DFT results

TiSSe (P3m1) | PBE+D3(BJ) | atomic volume 19.4 Å^3/atom
Ba2TiMnO6 (P4/mmm, tetragonal) | SevenNet-l3i5 (machine-learned potential) (remark: not the ground state) | atomic volume 13.0 Å^3/atom
L10 FePd (P4/mmm), spins alternating (110) planes | DFT-PBEsol | atomic volume 13.2 Å^3/atom
pyrite-type OsSe2 | LAK | atomic volume 18.4 Å^3/atom; vs lab value: volume 17.52 Å³/atom (diffraction)
Heusler LiPd2Ge | DFT-PBEsol | atomic volume 13.5 Å^3/atom
In3Ga2AsN6 (P3m1, trigonal) | DFT-PBE | atomic volume 14.4 Å^3/atom
LiNiAl2 (Fm-3m, cubic) | DFT (LDA) | atomic volume 12.1 Å^3/atom
ZrO2 (Pca21), -0.5% biaxial strain in the (001) plane | rigid-ion Morse (force field) | atomic volume 11.3 Å^3/atom; vs lab value: unstrained ZrO2 (Pca21): volume 11.28 Å³/atom (diffraction)